{"compound": "ordered Ga0.5Al0.5N", "space_group": "Cm, no. 8", "method": "SCAN", "computed Eg^dir [eV]": 3.394}
{"compound": "AlInO3", "space_group": "C2/m, no. 12", "method": "HSE06", "computed Eg^dir [eV]": 3.859}
{"compound": "ordered Cd0.25Hg0.75Te", "space_group": "P-4m2, no. 115", "system": "+4.5% shear deformation between [100] and [001]", "method": "HSE06", "remark": "doubtful: the step to a band edge, which was taken from another method's bands, may not hold here", "computed Eg^dir [eV]": 0.237}
{"compound": "zinc telluride", "space_group": "F-43m, no. 216", "expt.": "band gap 2.2 eV (sphalerite)", "method": "HSE06", "computed Eg^dir [eV]": 1.837}
{"compound": "HfSSe", "space_group": "P3m1, no. 156", "system": "under uniaxial strain of +1.5% in the [0001] direction", "method": "optB88-vdW", "computed Eg^dir [eV]": 1.671}
{"compound": "ordered AlTe0.5Se0.5", "space_group": "R3m, no. 160", "system": "in the Ga2TeSe lattice", "method": "RPBE+D3", "computed Eg^dir [eV]": 0.953}
{"compound": "HAlO2", "space_group": "Pmn21", "method": "PBEsol+U", "computed Eg^dir [eV]": 5.902}
{"compound": "rhombohedral germanium telluride", "system": "under biaxial strain of -2.4% in the (0001) plane", "method": "HSE06", "computed Eg^dir [eV]": 0.603}
{"compound": "BiSbTe3", "system": "free-standing 2D crystal, isotropic in-plane strain of +0.8%", "method": "r²SCAN+rVV10", "computed Eg^dir [eV]": 1.117}
{"compound": "ordered SnS0.25Se1.75", "system": "free-standing 2D crystal", "method": "HSE06", "computed Eg^dir [eV]": 1.538}
{"compound": "AgNaS", "space_group": "Pnma, no. 62", "system": "at 8 GPa", "method": "PBE", "computed Eg^dir [eV]": 0.223}
{"compound": "HgPNI2", "space_group": "Amm2, no. 38", "method": "optB88-vdW", "computed Eg^dir [eV]": 1.254}
{"compound": "Al3BN4", "space_group": "Pm, no. 6", "method": "AM05", "computed Eg^dir [eV]": 4.234}
{"compound": "SnGeO4", "space_group": "P-421m", "system": "+2.25% shear strain between [100] and [001]", "method": "PBE+D3", "computed Eg^dir [eV]": 0.177}
{"compound": "ordered Ge0.25Sn0.75O2", "space_group": "C2/m, no. 12", "method": "r2SCAN", "computed Eg^dir [eV]": 1.762}
{"compound": "CSi3O8", "space_group": "C2/m", "method": "GW (G0W0 from PBEsol)", "computed Eg^dir [eV]": 5.127}
{"compound": "ordered Na0.5Li0.5Ta0.5Nb0.5O3", "space_group": "C2, no. 5", "method": "LDA", "computed Eg^dir [eV]": 3.871}
{"compound": "anatase (titanium dioxide)", "expt.": "smallest direct gap 3.98 eV (anatase, experiment quoted from earlier work)", "method": "GFN1-xTB (tight binding)", "computed Eg^dir [eV]": 1.776}
{"compound": "ordered InSe0.5S0.5", "system": "free-standing 2D crystal", "method": "PBE", "computed Eg^dir [eV]": 1.599}
{"compound": "Hf2Na2O5", "space_group": "P4/mmm, no. 123", "method": "PBE0@PBE", "computed Eg^dir [eV]": 4.960}
{"compound": "AgNa2I3", "space_group": "P-3m1, no. 164", "method": "r2SCAN", "computed Eg^dir [eV]": 3.124}
{"compound": "ReNbS4", "system": "free-standing 2D crystal", "method": "PBE", "computed Eg^dir [eV]": 1.526}
{"compound": "hexagonal lithium antimonide", "space_group": "P63/mmc, no. 194", "expt.": "Li3Sb (Fm-3m): smallest direct gap 3.1 eV (film, optical)", "method": "GW (G0W0 from PBEsol)", "computed Eg^dir [eV]": 2.542}
{"compound": "ZrSeTe", "system": "sheet", "method": "r2SCAN", "computed Eg^dir [eV]": 1.116}
{"compound": "Sr2ZrTiO6", "space_group": "I4/m", "system": "+0.75% biaxial strain in the (001) plane", "method": "optB88-vdW", "computed Eg^dir [eV]": 2.578}
{"compound": "HfZr2TiO8", "space_group": "P-4m2", "system": "at 16 GPa", "method": "GW (G0W0 from PBEsol)", "computed Eg^dir [eV]": 4.150}
{"compound": "alpha-GeSe", "space_group": "Pnma", "expt.": "smallest direct gap 1.21 eV (orthorhombic layered, 300 K, photoreflectance)", "method": "rVV10", "computed Eg^dir [eV]": 0.916}
{"compound": "chalcopyrite lithium indium telluride", "space_group": "I-42d, no. 122", "expt.": "band gap 1.46 eV (chalcopyrite)", "method": "HSE06", "computed Eg^dir [eV]": 2.137}
{"compound": "In2BSbAs2", "space_group": "Imm2, no. 44", "system": "-2.25% biaxial strain in (001), no Poisson relaxation", "method": "HSE06@PBE", "computed Eg^dir [eV]": 1.019}
{"compound": "LaBiGa2O6", "space_group": "P4/mmm", "system": "at 3 GPa", "method": "HSE06@PBE", "computed Eg^dir [eV]": 4.281}
{"compound": "In3GaN4", "space_group": "Pm", "system": "+2.4% shear strain between [010] and [100]", "method": "PBEsol0", "computed Eg^dir [eV]": 1.681}
{"compound": "InBAlN3", "space_group": "P21, no. 4", "system": "under uniaxial strain of -2.4% in the [010] direction", "method": "HSE06@PBE", "computed Eg^dir [eV]": 3.761}